First-principles data

Formula; Space group; System; Method; Remark; Result; expt.
BaRhAg₂In₄(112̄0) surface; R3̄m; 4.6 Å film; hybrid DFT (HSE06); doubtful: it includes the strain energy of another functional's geometry; surface energy 0.67 J/m2; -
MnFeSi₂; P4/mmm; neutral Mn_Si, 32-atom cell, from the pure elements; SevenNet-l3i5 (machine-learned potential); -; defect formation energy -0.12 eV; -
TaMoN; P4/nmm; -; vdW-DF; -; density of states within about 0.4 eV of the Fermi level 0.291 states/eV per atom; -
SnS2; I41/amd; Be substituting for Sn, 1 in 8; DFT (r2SCAN); -; substitution energy 1.81 eV; -
BaTiS₄; C2/c; Zr_Ti, 1 in 8; hybrid DFT (HSE06); -; "lattice constant a 7.039 Å; lattice constant b 16.96 Å; lattice constant c 5.686 Å; mean distance from the doped site to its 6 nearest neighbours 2.572 Å; change in volume per atom 0.991 %"; -
TaCrN(101̄0) surface; P31m; 4.4 Å film; PBEsol+DMFT; -; computed band gap 0.00 eV; -
VW₃Cr₄; P4/mmm; Fe_V, 1 in 4; DFT-PBEsol; -; "density of states within about 0.4 eV of the Fermi level 0.663 states/eV per atom; spin polarisation near the Fermi level 10.21 %; net spin moment of the cell 1.551 μB; largest spin moment on one atom 1.551 μB"; -
BaRh4Si4; I4/m; -; HSE12; -; density of states within about 0.4 eV of the Fermi level 0.255 states/eV per atom; -
BaSr₂Zn₄(100) surface; Immm; 6.6 Å film; DFT-PBEsol; -; work function 2.99 eV; -
MgCoNi2C; P4/mmm; neutral Co-on-Mg antisite, 30-atom cell, from the pure elements; DFT-PBEsol; -; defect formation energy 1.95 eV; -
Na₂PtS₂(010) surface; Immm; 16.5 Å film; DFT-PBEsol; -; surface energy 0.47 J/m2; -
tetragonal scheelite BiVO4; I41/a; Ag substituting for V, 1 in 4; DFT (LDA); -; "net spin moment of the cell 0.000 μB; largest spin moment on one atom 0.000 μB"; -
ordered Cd₀.₂₅Hg₀.₇₅Te; I4̄2m; -; DFT-PBEsol; -; "elastic constant C44 20.47 GPa; Poisson's ratio (Hill average) 0.349; longitudinal speed of sound in a polycrystal 2.869 km/s; transverse speed of sound in a polycrystal 1.383 km/s; elastic Debye temperature 142.1 K"; -
La4H8BrCl3; Pm; -; vdW-DF-cx; doubtful: it includes the strain energy of another functional's geometry; energy of mixing from LaH2Br and LaH2Cl in the R-3m structure 0.692 meV/atom; -
Sc₂S₃ (scandium sesquisulfide); Fddd; (010) surface, 5.1 Å film; HISS; -; computed smallest direct gap 3.213 eV; Sc2S3 (Fddd): optical gap = 2.53 eV (at an unstated temperature, by diffuse reflectance, on a powder)
CaGa4O7; C2/c; -; DFT (LDA); -; "computed widest gap near the Fermi level 2.853 eV; computed gap between filled and empty levels 2.853 eV"; -
Sc₆Al₂N; Fm3̄m; Ga_Al, 1 in 8; DFT (r2SCAN); -; density of states within about 0.4 eV of the Fermi level 0.826 states/eV per atom; -
Mg₂Cd₂ZnS₃Se₂; Cm; -; DFT (r2SCAN); -; computed band gap 2.12 eV; -
AlGaPSb; Pm; -; DFT (r2SCAN); -; "density 4.239 g/cm³; mean distance to the nearest neighbour 2.439 Å; lattice constant a 6.715 Å; lattice constant b 4.092 Å; lattice constant c 7.111 Å; β of the conventional cell 90.18 °"; -
PuTe₂ (plutonium ditelluride); P4/nmm; (100) surface, 10.9 Å film; BEEF-vdW; -; "density of states within about 0.2 eV of the Fermi level 1.959 states/eV per atom; spin polarisation near the Fermi level 93.07 %; largest spin moment on one atom 5.167 μB"; -
Nb₁₀Ga₆C; P3̄1m; -; SG4; -; density of states within about 0.4 eV of the Fermi level 0.561 states/eV per atom; -
Cu8SiGe; P4/m; -; optB86b-vdW; -; density of states within about 0.4 eV of the Fermi level 0.268 states/eV per atom; -
KAgHfS3; Cmcm; -; PET-OMat-S (machine-learned potential); -; elastic Debye temperature 199.8 K; -
Sb₄SiS₈; F4̄3m; -; hybrid DFT (HSE06); -; volume 25.7 Å³/atom; -
MgZnO2; Pmma; (100) surface, 10.6 Å film; DFT (LDA); -; ionization energy 5.53 eV; -
Na₂Cd₂AsP; P4̄m2; -; DFT-PBEsol; -; elastic Debye temperature 284.9 K; -
Ta₂O₅ (tantalum(V) oxide); Cmmm; -; optB88-vdW; -; "computed widest gap near the Fermi level 2.240 eV; computed gap between filled and empty levels 2.240 eV"; Ta2O5 (phase not stated): band gap = 3.9 eV
LiNbO3-type magnesium metatitanate; R3c; -; SevenNet-0+D3(BJ) (machine-learned potential); -; "shear modulus (Hill average) 71.30 GPa; Young's modulus (Hill average) 186.7 GPa; elastic constant C11 283.5 GPa; elastic constant C12 126.8 GPa; elastic constant C13 100.9 GPa; elastic constant C33 251.5 GPa"; -
CaYPd6; P4/mmm; neutral Y-on-Pd antisite (next to 4 Ca and 8 Pd), 32-atom cell; hybrid DFT (HSE06); -; density of states within about 0.4 eV of the Fermi level 0.255 states/eV per atom; -
Pd₂SbTe₃; P3̄; Sn_Sb, 1 in 6; HSE12; -; density of states within about 0.4 eV of the Fermi level 0.319 states/eV per atom; -
thortveitite-type scandium pyrogermanate; -; Cu_Ge, 1 in 8; DFT (r2SCAN); -; "net spin moment of the cell 1 μB; largest spin moment on one atom 0.395 μB"; -
Hf₃V₂Se₉Te; P3m1; neutral Te_V (next to 3 Se and 3 Te), 45-atom cell; r2SCAN+D3(BJ); -; "density of states within about 0.4 eV of the Fermi level 0.324 states/eV per atom; spin polarisation near the Fermi level 62.15 %; net spin moment of the cell 5.649 μB; largest spin moment on one atom 1.708 μB"; -